Computed values

When Rb₂AgFeCl₆ (Fm3̄m) is calculated with PBE0, the calculated energy band gap is 3.00 eV.
We ran GGA-PBE on zinc-blende ZnTe and found that its calculated energy band gap is 1.07 eV. Experiment gives it a band gap of 2.26 eV (cubic, 300 K).
We ran r2SCAN0 on Rb2ZrF6 (Fm-3m) and found that its calculated energy band gap is 10.75 eV.
We ran GGA-PBE on Cs₂TaSbTe₂ (Cmcm) and found that its calculated energy band gap is 1.05 eV.
When RbTaN₂ (R3̄m) is calculated with HSE06 hybrid DFT, the calculated energy band gap is 1.93 eV. When RbTaN2 (Pbca) is measured, the band gap is 2.5 eV (powder, diffuse reflectance).
When Mn₂FeCl₆ (Pnnm) is calculated with HSE06 hybrid DFT, the calculated energy band gap is 3.91 eV.
When PdF₂ (Pbca) is calculated with HSE06 hybrid DFT, the calculated energy band gap is 3.40 eV.
When tetragonal CsAuCl3 (I4/mmm) is calculated with GGA-PBE, the calculated energy band gap is 0.93 eV.